CsLuS₂ (space group R3̄m); DFT-PBE; average volume per atom 28.3 Å^3/atom
silver (space group Im3̄m); MS2; average volume per atom 16.9 Å^3/atom; vs measured: Ag (Fm-3m): volume 16.87 Å³/atom (diffraction)
ordered Hf₀.₅Zr₀.₅SiO₄ (space group I4̄), -1% uniaxial deformation along [001]; DFT-PBEsol; average volume per atom 9.7 Å^3/atom
ordered Ga₀.₅Al₀.₅Sb (space group Pmc2₁); DFT-r2SCAN; average volume per atom 29.2 Å^3/atom
LiIrAl₂ (space group Fm3̄m); PET-OMat-S (machine-learned potential); average volume per atom 13.7 Å^3/atom; vs measured: volume 13.54 Å³/atom (diffraction)
Al₆P₅As (space group P3m1); GFN1-xTB (tight binding); average volume per atom 21.5 Å^3/atom
epsilon-tantalum nitride (space group P6̄2m); DFT-r2SCAN; average volume per atom 11.4 Å^3/atom; vs measured: volume 11.34 Å³/atom (diffraction)
zinc-blende GaAs (space group F-43m), +1% uniaxial strain along [111]; DFT-r2SCAN; average volume per atom 23.0 Å^3/atom; vs measured: unstrained GaAs (F-43m): volume 22.59 Å³/atom (diffraction)
hexagonal ReB2 (space group P63/mmc), -2% uniaxial strain along [1-100]; PET-OMat-S (machine-learned potential); average volume per atom 9.0 Å^3/atom; vs measured: unstrained ReB2 (P63/mmc): volume 9.08 Å³/atom (diffraction)
ordered Sn₀.₅Ge₀.₅O₂ (space group P2₁/c), -1% biaxial strain parallel to (001); vdW-DF2; average volume per atom 12.0 Å^3/atom
NiFe (space group Cm), +1% biaxial strain parallel to (001); DFT-PBE; average volume per atom 11.4 Å^3/atom; vs measured: unstrained NiFe (P4/mmm): volume 11.49 Å³/atom (diffraction)
Zr₆Au₂Cu (space group C2/m); SevenNet-0 (machine-learned potential); average volume per atom 20.9 Å^3/atom
ScGa3O6 (space group Cm); DFT-PBEsol; average volume per atom 10.6 Å^3/atom
Ta₂NbSi₆ (space group C222); DFT-r2SCAN; average volume per atom 14.5 Å^3/atom
Sc₃SnC (space group Pm3̄m); PET-OMat-S (machine-learned potential); average volume per atom 18.7 Å^3/atom
SnGe (space group P3m1), +2.4% biaxial strain in the (0001) plane; DFT-PBEsol; average volume per atom 29.6 Å^3/atom